Computed values

Calculations on MgLu₄Pd₂Zn (R3̄m) with PBE yield a volume per atom of 21.6 Å3/atom.
Calculations on SnCdTe₂ (R3̄m) (at 3 GPa) with LDA yield a volume per atom of 27.0 Å3/atom.
Calculations on ZrSe2 (P42/nmc) with AM05 yield a volume per atom of 23.3 Å3/atom.
Calculations on BaFeSnTe₄ (I4̄) with PET-OMat-S (machine-learned potential) yield a volume per atom of 37.5 Å3/atom.
Calculations on Pb2SSe (R-3m) (+4.5% biaxial strain in the (0001) plane) with TPSS yield a volume per atom of 29.0 Å3/atom.
Calculations on GaScO₃ (I4/mcm) with PBE yield a volume per atom of 12.3 Å3/atom.
Calculations on YCrO₃ (Pnma) with r2SCAN (remark: not the ground state) yield a volume per atom of 11.0 Å3/atom.
With PBEsol+U, we obtain for cubic SrMoO3 (Pm-3m) a volume per atom of 12.5 Å3/atom.
Calculations on zinc-blende Si₀.₅Ge₀.₅ with WC yield a volume per atom of 21.3 Å3/atom.
As measured, ScNi2 (Fd-3m) has a volume of 13.84 Å³/atom (diffraction). With PET-MAD-S 1.6 (machine-learned potential), we obtain for ScNi2 (Fd-3m) a volume per atom of 13.4 Å3/atom.
When CaH2 (Pnma) is measured, the volume is 11.98 Å³/atom (diffraction). Calculations on cotunnite-type CaH2 (Pnma) with PW91 yield a volume per atom of 11.8 Å3/atom.
Calculations on Eu2CrMnAs4 (Imm2) with PET-OMat-S (machine-learned potential) yield a volume per atom of 20.6 Å3/atom.
Calculations on ordered AlP₀.₅As₀.₅ (P3m1) with PET-OMat-S+D3(BJ) (machine-learned potential) yield a volume per atom of 21.5 Å3/atom.
Calculations on Nb₇Pt₆ (R3̄m) with RPBE yield a volume per atom of 17.3 Å3/atom.
Calculations on NaLaZr2O6 (Fm-3m) with r2SCAN yield a volume per atom of 14.0 Å3/atom.
With PBEsol, we obtain for SbBN₂ (R3m) (-2.4% (0001) biaxial strain) a volume per atom of 10.1 Å3/atom.
With r2SCAN, we obtain for Ba3GeO5 (I4/mcm) a volume per atom of 17.3 Å3/atom.
With PBEsol, we obtain for TaNbCN (R3̄m) (ordering with R3̄m symmetry, 38% of pairs unlike) a volume per atom of 10.8 Å3/atom.
With PBEsol+D3, we obtain for MgCdZnS₃ (P3m1) a volume per atom of 21.9 Å3/atom.
With SevenNet-l3i5 (machine-learned potential), we obtain for BiRuAl₂O₆ (R3) a volume per atom of 10.7 Å3/atom.
In experiments on Cu (Fm-3m), the volume is 11.50 Å³/atom (diffraction). Calculations on hcp Cu (P63/mmc) with MACE-MPA-0 (machine-learned potential) yield a volume per atom of 12.0 Å3/atom.
Calculations on WTi₂VO₈ (Cmm2) with PBEsol yield a volume per atom of 10.5 Å3/atom.
With LDA, we obtain for CuAlSiSe₄ (I4̄) (+3% (001) biaxial strain) a volume per atom of 22.5 Å3/atom.
Calculations on Cd₃SbAs (Cmme) (at 3 GPa) with PET-MAD-S 1.6 (machine-learned potential) (remark: doubtful: it relaxed to a cell whose proportions differ from the given one's by over 8%) yield a volume per atom of 26.1 Å3/atom.